Calculated properties

Formula; Symmetry; System; Theory; Remark; Result; experiment
CdS2Zn; Pmn21, no. 31; -; PET-MAD-S 1.6 (machine-learned potential); -; "mean phonon thermal conductivity κ_ph at a temperature of 300 K 8.205 W/m·K; average κ_L at 300 K (isotopically pure) 8.576 W/m·K"; -
chalcostibite CuS2Sb; -; -0.5% biaxial strain parallel to (001); PET-MAD-S 1.6 (machine-learned potential); -; "mean phonon thermal conductivity κ_ph at a temperature of 300 K 2.723 W/m·K; average κ_L at 300 K (isotopically pure) 2.731 W/m·K"; unstrained CuS2Sb (Pnma): thermal conductivity 1.5 W/(m K) (300 K)
As2B2GaN; P3m1, no. 156; -; PET-OMAD-S (machine-learned potential); -; "mean phonon thermal conductivity κ_ph at a temperature of 300 K 102.7 W/m·K; κ_lat ⊥ c at 300 K 115.4 W/m·K; c-axis κ_lat at 300 K 77.45 W/m·K; average κ_L at 300 K (isotopically pure) 111.1 W/m·K"; -
MgO2Zn; I41/amd, no. 141; -; DFT-r2SCAN; -; "mean phonon thermal conductivity κ_ph at a temperature of 300 K 16.21 W/m·K; κ_lat ⊥ c at 300 K 16.88 W/m·K; average κ_L at 300 K (isotopically pure) 16.44 W/m·K"; -
CdCN2; R-3m; +3% biaxial strain in the (11-20) plane; DFT-r2SCAN; doubtful: two programs disagree under PBEsol; "mean phonon thermal conductivity κ_ph at a temperature of 300 K 4.649 W/m·K; κ_lat ⊥ c at 300 K 3.673 W/m·K; c-axis κ_lat at 300 K 6.601 W/m·K; average κ_L at 300 K (isotopically pure) 4.678 W/m·K"; -
MgSe2Zn; P3m1, no. 156; under 1.5 GPa; DFT-r2SCAN; -; "mean phonon thermal conductivity κ_ph at a temperature of 300 K 14.04 W/m·K; κ_lat ⊥ c at 300 K 15.00 W/m·K; c-axis κ_lat at 300 K 12.11 W/m·K; average κ_L at 300 K (isotopically pure) 15.00 W/m·K"; -
Mg3ZnO4; C2/m; at 4.5 GPa; DFT-r2SCAN; -; "mean phonon thermal conductivity κ_ph at a temperature of 300 K 18.37 W/m·K; average κ_L at 300 K (isotopically pure) 19.37 W/m·K"; -
HfO8Si2Ti; C222, no. 21; -; DFT-PBEsol; doubtful: two programs disagree under PBEsol; "mean phonon thermal conductivity κ_ph at a temperature of 300 K 7.632 W/m·K; average κ_L at 300 K (isotopically pure) 7.649 W/m·K"; -
AlInN2; R3m, no. 160; +1.6% biaxial strain parallel to (10-10); PET-OMat-S (machine-learned potential); -; "mean phonon thermal conductivity κ_ph at a temperature of 300 K 62.70 W/m·K; κ_lat ⊥ c at 300 K 68.40 W/m·K; c-axis κ_lat at 300 K 51.29 W/m·K; average κ_L at 300 K (isotopically pure) 63.27 W/m·K"; -
NiAs-type BaO; P63/mmc, no. 194; -; PET-OMAD-S (machine-learned potential); -; "mean phonon thermal conductivity κ_ph at a temperature of 300 K 3.883 W/m·K; κ_lat ⊥ c at 300 K 3.439 W/m·K; c-axis κ_lat at 300 K 4.769 W/m·K; average κ_L at 300 K (isotopically pure) 3.890 W/m·K"; BaO (Fm-3m): thermal conductivity 3 W/(m K) (ceramic, 298 K), thermal conductivity 3 W/(m K) (300 K, experimental value quoted from Landolt-Börnstein)
AlN; P42/mnm, no. 136; -1% biaxial strain parallel to (110); PET-MAD-S 1.6+D3(BJ) (machine-learned potential); -; "mean phonon thermal conductivity κ_ph at a temperature of 300 K 226.1 W/m·K; κ_lat ⊥ c at 300 K 194.7 W/m·K; c-axis κ_lat at 300 K 288.9 W/m·K; average κ_L at 300 K (isotopically pure) 226.3 W/m·K"; "unstrained AlN (P63mc): thermal conductivity 285 W/(m K) (295 K); unstrained AlN (phase not stated): thermal conductivity 180 W/(m K) (ceramic, sintered with 8% Y2O3, yttrium aluminate second phase); unstrained AlN (wurtzite, P63mc): thermal conductivity 2.5 W/(cm K) (single crystal, 300 K)"
AsB6N5; P31m, no. 157; -; DFT-r2SCAN; -; "mean phonon thermal conductivity κ_ph at a temperature of 300 K 97.68 W/m·K; κ_lat ⊥ c at 300 K 98.16 W/m·K; c-axis κ_lat at 300 K 96.72 W/m·K; average κ_L at 300 K (isotopically pure) 108.2 W/m·K"; -
monoclinic Ga2O3; -; uniaxially strained by +2% along [010]; PET-MAD-S 1.6 (machine-learned potential); -; "mean phonon thermal conductivity κ_ph at a temperature of 300 K 14.22 W/m·K; average κ_L at 300 K (isotopically pure) 14.34 W/m·K"; unstrained Ga2O3 (β, C2/m): thermal conductivity 21 W/(m K)
GaSb; -; -; DFT-PBEsol; -; "mean phonon thermal conductivity κ_ph at a temperature of 300 K 33.42 W/m·K; average κ_L at 300 K (isotopically pure) 34.36 W/m·K"; thermal conductivity 32 W/(m K)
AlGaP2; P-4m2, no. 115; periodic 1/1 multilayer; PET-OMat-S+D3(BJ) (machine-learned potential); -; "mean phonon thermal conductivity κ_ph at a temperature of 300 K 49.12 W/m·K; κ_lat ⊥ c at 300 K 52.26 W/m·K; c-axis κ_lat at 300 K 42.85 W/m·K; average κ_L at 300 K (isotopically pure) 50.35 W/m·K"; -
Cd2MgO3; P3m1, no. 156; -; PET-OMAD-S (machine-learned potential); -; "mean phonon thermal conductivity κ_ph at a temperature of 300 K 11.05 W/m·K; κ_lat ⊥ c at 300 K 13.21 W/m·K; c-axis κ_lat at 300 K 6.735 W/m·K; average κ_L at 300 K (isotopically pure) 11.52 W/m·K"; -
CdS4Zn3; R3m, no. 160; -; PET-MAD-S 1.6 (machine-learned potential); -; "mean phonon thermal conductivity κ_ph at a temperature of 300 K 9.270 W/m·K; κ_lat ⊥ c at 300 K 11.03 W/m·K; c-axis κ_lat at 300 K 5.758 W/m·K; average κ_L at 300 K (isotopically pure) 9.775 W/m·K"; -
cubic N4Si3; -; -; PET-OMAD-S (machine-learned potential); -; "mean phonon thermal conductivity κ_ph at a temperature of 300 K 111.9 W/m·K; average κ_L at 300 K (isotopically pure) 115.7 W/m·K"; N4Si3 (phase not stated): thermal conductivity 19 W/(m K) (ceramic, hot pressed)
GaN; P42/mnm, no. 136; under 12 GPa; PET-MAD-S 1.6 (machine-learned potential); -; "mean phonon thermal conductivity κ_ph at a temperature of 300 K 134.4 W/m·K; κ_lat ⊥ c at 300 K 120.0 W/m·K; c-axis κ_lat at 300 K 163.4 W/m·K; average κ_L at 300 K (isotopically pure) 147.0 W/m·K"; "GaN (P63mc): thermal conductivity 2 W/(cm K) (single crystal, 1e+18 carriers per cm³, in the basal plane, 298 K, n-type, laser flash); GaN (P63mc) at ambient pressure: thermal conductivity 230 W/(m K) (295 K); GaN (wurtzite, P63mc) at ambient pressure: thermal conductivity 225 W/(m K) (along c, low defect density, natural isotopes)"
MgZn3O4; P-43m; at 8 GPa; PET-MAD-S 1.6+D3(BJ) (machine-learned potential); -; "mean phonon thermal conductivity κ_ph at a temperature of 300 K 33.40 W/m·K; average κ_L at 300 K (isotopically pure) 37.11 W/m·K"; -
Ga2AlP3; I-4m2; -0.75% biaxial strain in the (001) plane; PET-OMat-S (machine-learned potential); -; "mean phonon thermal conductivity κ_ph at a temperature of 300 K 42.86 W/m·K; κ_lat ⊥ c at 300 K 46.16 W/m·K; average κ_L at 300 K (isotopically pure) 44.07 W/m·K"; -
AlSb; P42/mnm, no. 136; -; PET-MAD-S 1.6+D3(BJ) (machine-learned potential); -; "mean phonon thermal conductivity κ_ph at a temperature of 300 K 16.54 W/m·K; κ_lat ⊥ c at 300 K 14.29 W/m·K; c-axis κ_lat at 300 K 21.05 W/m·K; average κ_L at 300 K (isotopically pure) 16.82 W/m·K"; "AlSb (F-43m): thermal conductivity 56 W/(m K) (300 K), thermal conductivity 0.56 W/(cm K); AlSb (zincblende, F-43m): thermal conductivity 0.56 W/(cm K) (polycrystal, 300 K, large grain)"
AlGaN2; P-4m2, no. 115; periodic 2/2 multilayer; PET-OMat-S (machine-learned potential); -; "mean phonon thermal conductivity κ_ph at a temperature of 300 K 98.33 W/m·K; κ_lat ⊥ c at 300 K 112.5 W/m·K; c-axis κ_lat at 300 K 70.03 W/m·K; average κ_L at 300 K (isotopically pure) 105.9 W/m·K"; -
HfO4Sn; I-4m2, no. 119; +1.6% biaxial strain parallel to (110); PET-OMAD-S (machine-learned potential); -; "mean phonon thermal conductivity κ_ph at a temperature of 300 K 16.34 W/m·K; κ_lat ⊥ c at 300 K 19.84 W/m·K; c-axis κ_lat at 300 K 9.341 W/m·K; average κ_L at 300 K (isotopically pure) 16.52 W/m·K"; -
Cd2Se3Zn; I-4m2, no. 119; under 1.5 GPa; PET-OMat-S+D3(BJ) (machine-learned potential); -; "mean phonon thermal conductivity κ_ph at a temperature of 300 K 3.890 W/m·K; κ_lat ⊥ c at 300 K 4.350 W/m·K; average κ_L at 300 K (isotopically pure) 3.954 W/m·K"; Cd2Se3Zn (alloy, P63mc) at ambient pressure: thermal conductivity 2.449 W/(m K) (295 K, photopyroelectric diffusivity and effusivity)
BaO2Zn; Cmcm, no. 63; +3% biaxial strain parallel to (010); PET-OMAD-S (machine-learned potential); -; "mean phonon thermal conductivity κ_ph at a temperature of 300 K 2.780 W/m·K; average κ_L at 300 K (isotopically pure) 2.792 W/m·K"; -
TeO3; R-3c; +1.5% uniaxial strain along [0001]; PET-OMAD-S (machine-learned potential); -; "mean phonon thermal conductivity κ_ph at a temperature of 300 K 42.43 W/m·K; κ_lat ⊥ c at 300 K 36.45 W/m·K; c-axis κ_lat at 300 K 54.38 W/m·K; average κ_L at 300 K (isotopically pure) 44.17 W/m·K"; -
Al2InP3; Imm2, no. 44; under 4 GPa; PET-OMAD-S (machine-learned potential); -; "mean phonon thermal conductivity κ_ph at a temperature of 300 K 25.29 W/m·K; average κ_L at 300 K (isotopically pure) 25.33 W/m·K"; -
Si5Ge3; P-43m; -; DFT-r2SCAN; -; "mean phonon thermal conductivity κ_ph at a temperature of 300 K 87.79 W/m·K; average κ_L at 300 K (isotopically pure) 102.6 W/m·K"; -
GeO4Ti; Cmmm, no. 65; under 10 GPa; PET-OMat-S (machine-learned potential); -; "mean phonon thermal conductivity κ_ph at a temperature of 300 K 23.03 W/m·K; average κ_L at 300 K (isotopically pure) 23.52 W/m·K"; -
AlGa2N3; Cmc21, no. 36; -; PET-OMat-S (machine-learned potential); -; "mean phonon thermal conductivity κ_ph at a temperature of 300 K 96.59 W/m·K; average κ_L at 300 K (isotopically pure) 101.7 W/m·K"; -
As2Mg2Zn; P3m1, no. 156; -0.75% biaxial strain parallel to (0001); DFT-r2SCAN; -; "mean phonon thermal conductivity κ_ph at a temperature of 300 K 1.968 W/m·K; κ_lat ⊥ c at 300 K 2.315 W/m·K; c-axis κ_lat at 300 K 1.273 W/m·K; average κ_L at 300 K (isotopically pure) 1.988 W/m·K"; -